{"formula": "rhombohedral Ba2CaB2O6", "sg": "R-3m, #166", "xc": "GGA-PBEsol", "elastic Debye temperature [K]": 304.6}
{"formula": "cubic lithium oxide (Li2O)", "sg": "Fm-3m, #225", "case": "+3% axial strain in the [001] direction", "xc": "r2SCAN+D4", "volume [Å³/atom]": 8.1, "lab value": "unstrained Li2O (Fm-3m): volume 8.19 Å³/atom (diffraction)"}
{"formula": "La2AsSb", "sg": "R-3m", "xc": "MS2", "density of states within about 0.4 eV of the Fermi level [states/eV per atom]": 0.175}
{"formula": "orthorhombic CoBiS", "sg": "Pmn2_1, #31", "case": "+2.25% biaxial strain parallel to (010)", "xc": "r2SCAN-L", "density of states within about 0.2 eV of the Fermi level [states/eV per atom]": 0.302, "energy relative to the unstrained cell [meV/atom]": 8.995, "mean in-plane stress, positive in tension [GPa]": 3.674}
{"formula": "tetragonal RbIn2ClBr2", "sg": "I4/mmm, #139", "xc": "GGA-PBEsol", "hole mass (harmonic mean over directions) [m_e]": 0.353, "shear modulus (Hill average) [GPa]": 6.27, "Young's modulus (Hill average) [GPa]": 16.95, "elastic constant C11 [GPa]": 28.52, "elastic constant C12 [GPa]": 21.94}
{"formula": "trigonal Ga7AlN5As3", "sg": "P3m1, #156", "case": "-3% biaxial strain parallel to (0001)", "xc": "HSE", "calculated band gap [eV]": 0.00}
{"formula": "ZrAgAl", "sg": "I4mm", "xc": "DFT-LDA", "volume [Å³/atom]": 17.2}
{"formula": "rhombohedral CuSCO3F3", "sg": "R-3, #148", "xc": "r2SCAN+D3(BJ)", "formation energy [eV/atom]": -1.31}
{"formula": "rhombohedral ordered Zn0.75Cd0.25CN2", "sg": "R-3m, #166", "xc": "r²SCAN", "density [g/cm³]": 4.318, "mean distance to the nearest neighbour [Å]": 1.476, "lattice constant a [Å]": 6.644, "lattice constant c [Å]": 14.14, "mean distance from Cd to its 6 nearest neighbours [Å]": 2.329, "mean distance from Zn to its 6 nearest neighbours [Å]": 2.195}
{"formula": "cubic Mg2Sc6O", "sg": "Fm-3m, #225", "xc": "optB88-vdW", "volume [Å³/atom]": 20.6}
{"formula": "defect chalcopyrite zinc gallium selenide", "sg": "I-4, #82", "xc": "DFT-LDA", "volume [Å³/atom]": 22.6}
{"formula": "monoclinic ordered Cs0.75Rb0.25PbI3", "sg": "Pm, #6", "xc": "MACE-MPA-0 (machine-learned potential)", "bulk modulus [GPa]": 10}
{"formula": "fluorite-type platinum dialuminide", "xc": "HSE", "volume [Å³/atom]": 17.1, "lab value": "volume 17.20 Å³/atom (diffraction)"}
{"formula": "trigonal ZrPtS3Te", "sg": "P3m1, #156", "case": "+0.5% biaxial strain parallel to (0001)", "xc": "DFT-LDA", "volume [Å³/atom]": 21.2}
{"formula": "β-beryllium oxide", "xc": "TPSS", "calculated smallest direct gap [eV]": 7.380, "lab value": "BeO (wurtzite, P63mc): band gap 10.6 eV"}
{"formula": "tetragonal RbLiHgTe2", "sg": "I-4m2, #119", "xc": "optPBE-vdW", "volume [Å³/atom]": 33.2}
{"formula": "Ca2Cu3", "sg": "P-3m1", "xc": "PET-MAD-S 1.6 (machine-learned potential)", "shear modulus (Hill average) [GPa]": 19.41, "Young's modulus (Hill average) [GPa]": 49.86, "elastic constant C11 [GPa]": 94.62, "elastic constant C12 [GPa]": 42.41, "elastic constant C13 [GPa]": 11.05, "elastic constant C33 [GPa]": 54.14}
{"formula": "rhombohedral Hf2GaN", "sg": "R3m, #160", "case": "external pressure of 5 GPa", "xc": "GGA-PBEsol", "density of states within about 0.2 eV of the Fermi level [states/eV per atom]": 0.332, "mean Fermi velocity [10⁵ m/s]": 5.245, "Drude plasma energy (mean over directions) [eV]": 4.280, "Drude plasma energy (in the basal plane) [eV]": 4.679, "Drude plasma energy (along c) [eV]": 3.342, "resistivity times mean free path, ρλ (mean over directions) [10⁻¹⁶ Ω m²]": 15.69}
{"formula": "monoclinic ordered In0.25Al0.5Ga0.25Te0.25Se0.75", "sg": "Cm, #8", "xc": "r2SCAN+D3(BJ)", "volume [Å³/atom]": 27.7}
{"formula": "Cu4ZrS4", "sg": "I-42m", "case": "-1.6% biaxial strain in the (110) plane", "xc": "HISS", "calculated smallest direct gap [eV]": 3.249}
{"formula": "In2AlP2As", "sg": "Cm", "case": "at 1.5 GPa", "xc": "r²SCAN", "lowest optical phonon at the zone centre (negative if imaginary) [cm⁻¹]": 44.91}
{"formula": "hexagonal WPt3", "sg": "P6_3/mmc, #194", "xc": "r²SCAN", "remark": "doubtful", "density of states within about 0.2 eV of the Fermi level [states/eV per atom]": 0.554}
{"formula": "tetragonal Sc3AgGa2", "sg": "P4/mmm, #123", "xc": "HSE", "volume [Å³/atom]": 19.3}
{"formula": "cubic SrCu2", "sg": "Fd-3m, #227", "case": "in the unit cell of SrPt2", "xc": "GGA-PBEsol", "density of states within about 0.2 eV of the Fermi level [states/eV per atom]": 0.665}